Simulation summary

With DFT (r2SCAN), we obtain for calcium niobium vanadium oxide (CaNbVO6) (No. 8) a mean atomic volume of 13 Å3/atom.
With DFT-PBE, we obtain for strontium palladium oxide (Sr2Pd3O8) (No. 12) a ΔEf of -1.2 eV per atom.
Calculations on (C3H7ON)(CH4ON2)3 (No. 2) with diffusion Monte Carlo on cohesion (with LDA's fixed nodes) yield an E_coh (DMC) of 4.23 eV per atom.
Calculations on copper scandium fluoride (Cu2Sc3F15) (No. 10) with DFT (r2SCAN) yield a mean atomic volume of 16 Å3/atom.
Calculations on Tl4PbTe3 (I4/mcm) with r2SCAN+rVV10 yield a calculated bandgap of 0.4 eV. When it is measured, the band gap is 0.19 eV (tetragonal, single crystal, ellipsometry / UV-vis diffuse reflectance).
Calculations on Ga4B9N9Se4 (No. 166) with HSE06, on r2SCAN+rVV10's cells yield a strain-induced shift in HSE06 Eg at 1% in-plane tension of -271 meV.
Calculations on IrPSe (Pca21) with HSE06+D3 yield a ΔEf of -0.9 eV per atom.
Calculations on MnP-type RhSi with DFT (r2SCAN) yield a ΔEf of -0.8 eV per atom. In experiments on RhSi (P213), the formation enthalpy is -122.17 kJ/mol, or -0.63312 eV/atom.